Simulation summary

Calculations on TlIrCrO6 in P312, no. 149 with DFT-PBEsol (remark: doubtful) yield a mean atomic volume of 12 A^3/atom.
With hybrid DFT (HSE06), we obtain for Ni5Al6 in Immm, no. 71 a mean atomic volume of 13 A^3/atom.
With DFT (r2SCAN), we obtain for Na2SrSe2 in P-3m1, no. 164 a mean atomic volume of 28 A^3/atom.
Calculations on Cr5Si in Cmmm, no. 65 (pressurized to 5 GPa) with DFT (r2SCAN) (remark: doubtful) yield a mean atomic volume of 12 A^3/atom.
With SevenNet-l3i5+D3(BJ) (machine-learned potential), we obtain for ordered GaTe0.5Se0.25S0.25 in Pm, no. 6 a mean atomic volume of 27 A^3/atom.
Calculations on C2H6Zn in P2_1/c, no. 14 with r2SCAN+D3(BJ) (remark: doubtful: two programs disagree under rVV10) yield a mean atomic volume of 9 A^3/atom. Measurements on it find a volume of 10.61 Å³/atom (150 K, diffraction).
Calculations on V4Mo3Ru2 in P-3m1, no. 164 (pressurized to 4 GPa) with PET-OMAD-S (machine-learned potential) yield a mean atomic volume of 14 A^3/atom.
With DFT-PBEsol, we obtain for Cd2SnS3 in Immm, no. 71 a mean atomic volume of 21 A^3/atom.